Simulation summary

DFT-r2SCAN gives La₂AgAu₂Al₅ (Ibam, no. 72) a formation enthalpy of -0.69 eV/atom.
DFT-PBE predicts that LaSb₂ (Cmce, no. 64) has a formation enthalpy of -0.88 eV/atom. As measured, it has a formation enthalpy of -276 kJ/mol (300 K, direct-reaction isoperibol calorimetry).
DFT-r2SCAN predicts that LiNiCr4S8 (F-43m) has a largest site-resolved magnetic moment of 2.66 μB and a μ_0M_s of 0.43 T.
a learned potential, on a structure that the potential relaxed and DFT didn't gives Li₂SiO₃ (C2/m, no. 12) a volume after relaxation with a machine-learning interatomic potential instead of DFT of 7.38 Å^3/atom, a ΔEf with both energy and relaxation from an ML potential instead of DFT of -2.807 eV/atom and a machine-learned force field energy above the hull of competing phases (MLFF-optimised geometry, not optimised by DFT) of 71 meV per atom. When Li2SiO3 (Cmc21) is measured, the volume is 9.83 Å³/atom (298 K, diffraction) and the formation enthalpy is -2.8469 eV/atom (298 K).
r2SCAN+rVV10 predicts that TlPbCuO₂ (P1̄, no. 2) has a calculated density of 8.54 g/cm^3 and a cohesive energy (E_coh) of 3.87 eV/atom.
r2SCAN+U predicts that Ra₄FeO₅ (Cmcm, no. 63) has a magnetization M of 0.00 Bohr magnetons per atom.
DFT-HSE06 gives CsTl₄Br₃Cl₂ (R3̄m, no. 166) a calculated Eg of 3.24 eV.
DFT-HSE06 gives SbAsTe₂I₂ (C2/m, no. 12) a calculated smallest direct gap of 1.16 eV.
DFT-PBE gives SiO₂ (Fd3̄m, no. 227) a volume of 17.3 Å^3/atom. In the lab, it shows a volume of 15.04 Å³/atom (diffraction).
r2SCAN+U predicts that Fe2TiO5 (Cc) has a magnetization M of 0.00 Bohr magnetons per atom.
DFT-r2SCAN predicts that B2 MnZn has a calculated density of 7.09 g/cm^3, a cohesive energy (E_coh) of 2.46 eV/atom and a D(EF) of 0.375 per eV per atom.
DFT-r2SCAN predicts that Sc₃Cu₃Sb₄ (I4̄3d, no. 220) has a volume of 20.0 Å^3/atom.